Simulation summary

Formula & Symmetry & Case & Functional & Remark & Result & measured \\
\hline
orthorhombic Fe₂MnNi₆Pt₃ & No. 25 & biaxially strained by +2.4% in the (100) plane & DFT-PBEsol & - & atomic volume 12.2 Å3/atom & - \\
rhombohedral AlCdInO₄ & No. 160 & at 7.5 GPa & DFT-PBEsol & - & atomic volume 11.7 Å3/atom & - \\
BaSi2 & P6/mmm & at 0.5 GPa & DFT-PBEsol & - & a-axis lattice constant 4.082 Å; c lattice constant 4.976 Å; crystallographic density Dx 4.475 g/cm³; mean nearest-neighbour (NN) spacing 2.713 Å; shortest center-to-vertex distance in the Si coordination polyhedron 2.357 Å; maximum first-shell bond length around silicon 2.357 Å & BaSi2 (P6/mmm) at ambient pressure: a = 4.39, c = 4.83 Å (diffraction); BaSi2 (orthorhombic BaSi2 type, Pnma) at ambient pressure: density = 3.68 g/cm³ \\
orthorhombic Ni₂PdPt & No. 65 & - & EAM (force field) & - & atomic volume 12.7 Å3/atom & - \\
Sn2Ge3SiN8 & C2 & +2.4% biaxial strain in the (001) plane & PBE+D3 & doubtful & directional harmonic mean hole mass ⟨1/mh*⟩⁻¹ 1.700 m0 & - \\
Al5InN4As2 & Cm & - & PET-OMat-S (machine-learned potential) & without LO-TO splitting & highest-frequency Γ mode without LO–TO splitting 676 cm^-1 & - \\
tetragonal ordered Cd₀.₅Zn₀.₅S & No. 115 & lattice parameters set to CdZnSe₂ values & PET-MAD-S 1.6 (machine-learned potential) & - & C44 30.88 GPa; Poisson's ratio (Hill) 0.212; longitudinal sound velocity vl (polycrystalline) 4.080 km s⁻¹; vt (polycrystal) 2.466 km s⁻¹; Debye characteristic temperature from elastic data 275.2 K & - \\
tetragonal ordered Ta₀.₅Nb₀.₅Co₃ & No. 123 & - & DFT-PBE & - & formation enthalpy -0.21 eV atom⁻¹ & - \\